Simulation summary

Compound	Symmetry	Case	Functional	Vacuum work function [eV]	experimental value
(10-10) V3Ta2Si surface	P6_3/mmc, No. 194	-	PBEsol	4.4	-
RuSi26C27	F-43m	(110) surface	r2SCAN	5.0	-
(10-2) Ni3CoGe4 surface	P2_1/m, No. 11	spin-paired calculation	RPBE	4.7	-
NbFeP	Pnma	(112) surface, no spin	r2SCAN	4.4	-
(110) Ni2La3B2N3 surface	I4/mmm, No. 139	spin-paired calculation	r2SCAN	2.5	-
(10-11) WHfSi surface	P-62m, No. 189	-	r2SCAN	4.2	-
(201) Ni3B surface	Pnma, No. 62	spin-paired calculation	r2SCAN	5.0	-
(310) RuNb4Ta4 surface	I4/mmm, No. 139	-	r2SCAN	3.8	-
(103) Zn3Ni4Fe surface	P4/mmm, No. 123	-	r2SCAN	4.6	-
(010) GaSc2P surface	Cmcm, No. 63	-	r2SCAN	3.9	-
YIrSi	Pnma	(201) surface	r2SCAN+rVV10	3.6	-
(1-14) Pd13B2 surface	P-1, No. 2	-	r2SCAN	5.0	-
Sc2SiAs	Cmcm	(010) surface	r2SCAN	4.3	-
Ag	Fm-3m	(111) surface	r2SCAN+rVV10	4.5	work function = 4.6 eV (fcc, (111) face, 300 K, UPS secondary electron cutoff)
CuBe	Pm-3m	(210) surface	r2SCAN	4.7	-
(40-1) Nb2Ti3C4 surface	C2/m, No. 12	-	r2SCAN	3.8	-
(100) monoclinic PdSe2 surface	-	-	r2SCAN	5.7	PdSe2 (puckered pentagonal layered, Pbca): work function = 4.88 eV (film, 20 layers, Kelvin probe force microscopy)
(101) AlIrY surface	Pnma, No. 62	-	r2SCAN	3.2	-
LuNiRu	Imma	(121) surface, no spin	r2SCAN	3.8	-
(113) AlFe6Ge surface	P4/mmm, No. 123	-	r2SCAN	4.5	-
(21-31) Pd5Sr surface	P6/mmm, No. 191	-	LDA	4.6	-
Sc5ZrC4	C2/m	(11-1) surface	r2SCAN	2.5	-
(310) TiSc4N4 surface	I4/m, No. 87	-	r2SCAN	2.4	-
(111) Rh2NiCr surface	P4/mmm, No. 123	spin-paired calculation	r2SCAN	5.2	-